Compound	Symmetry	Case	experiment	Functional	Remark	Volume [Å³ per atom]
SnHfSi2CGe3	Cm, #8	-	-	BEEF-vdW	-	20.8
Zr4CO3	Pm-3m, #221	-	-	MS2	-	12.1
Ag2AsS3	Imm2, #44	-	-	HSE06 hybrid DFT	doubtful: it relaxed to a cell whose proportions differ from the given one's by over 8%	23.1
chalcopyrite InCuSe2	I-42d, #122	(110)-plane biaxial strain: +2.4%	unstrained InCuSe2 (I-42d): volume = 24.29 Å³/atom (diffraction)	HSE06 hybrid DFT	-	25.6